[PBEsol] rhombohedral Li₃AgCl₄ [R3m], +2% biaxial strain in the (0001) plane (remark: without LO-TO splitting): highest Γ-point phonon frequency = 395 cm^-1
[MACE-MPA-0 (machine-learned potential)] tetragonal HfInSe [P4/nmm] (remark: without LO-TO splitting): highest Γ-point phonon frequency = 194 cm^-1
[r²SCAN+D3(BJ)] monoclinic K₂AlInO₄ [P2/m] (remark: without LO-TO splitting): highest Γ-point phonon frequency = 576 cm^-1
[HSE06] orthorhombic Ga [Cmcm], at 12 GPa (remark: doubtful: it relaxed to a cell whose proportions differ from the given one's by over 8%; without LO-TO splitting): highest Γ-point phonon frequency = 225 cm^-1; vs experiment: Ga (Cmce) at ambient pressure: highest zone-centre phonon = 246 cm⁻¹ (Raman scattering)
[PET-OMat-S (machine-learned potential)] Ga3NPSb [P3m1], +0.75% shear strain between [0001] and [11-20] (remark: without LO-TO splitting): highest Γ-point phonon frequency = 518 cm^-1
[PBEsol] cubic Fr₂NaGaF₆ [Fm3̄m], on the lattice of Fr2NaInF6 (remark: without LO-TO splitting): highest Γ-point phonon frequency = 458 cm^-1
[SG4] hexagonal HfCu₂ [P6/mmm], +2.25% biaxial strain in the (0001) plane (remark: without LO-TO splitting): highest Γ-point phonon frequency = 223 cm^-1
[r2SCAN] EuCu2Sn2 [C2/m] (remark: without LO-TO splitting): highest Γ-point phonon frequency = 210 cm^-1